Simulation summary

Formula, Symmetry, Case, Functional, Computed band gap E_g [eV], expt.
lead metastannate, "P4mm, no. 99", -, HSEsol, 2.57, "PbSnO3 (Fd-3m): band gap 2.8 eV (powder, UV-vis diffuse reflectance)"
Pb6SnS7, "R-3, no. 148", [11-20] axis strained uniaxially by -1%, HSE06, 0.44, -
BC8 silicon, -, under an applied pressure of 3 GPa, r2SCAN, 0.00, Si (Ia-3) at ambient pressure: band gap 0.03 eV (far-infrared transmission)
Y2GeSiO7, "C2/m, no. 12", [100] axis strained uniaxially by -2%, HSE06@PBE, 6.29, -
4H-silicon carbide, -, -, LDA, 2.27, "band gap 3.23 eV (4H, approximate)"
CuPt-type InAlP2, -, [11-20] axis strained uniaxially by +2.25%, HSE06@PBE, 1.97, "In0.5Al0.5P (zincblende random alloy, F-43m): smallest direct gap 2.6 eV (film, low-temperature optical absorption)"
Ru3Si, "Fm-3m, no. 225", at the lattice parameters of Fe3Si, vdW-DF2, 0.00, -
Pb2SeTe, -, isolated sheet, r²SCAN+rVV10, 1.17, -
HgBr2, P42/nmc, "-3% biaxial strain in the (001) plane, other dimensions held", LDA, 1.00, unstrained HgBr2 (Cmc21): band gap 3.6 eV (diffuse reflectance)
Al5PAsSb3, R3m, -, PBE+D3(BJ), 0.36, -
W2Sn2SSe7, Pm, -, PBE+SOC, 0.00, -
C, R-3, -, PBE0@PBE, 5.30, C (phase not stated): band gap 5.4 eV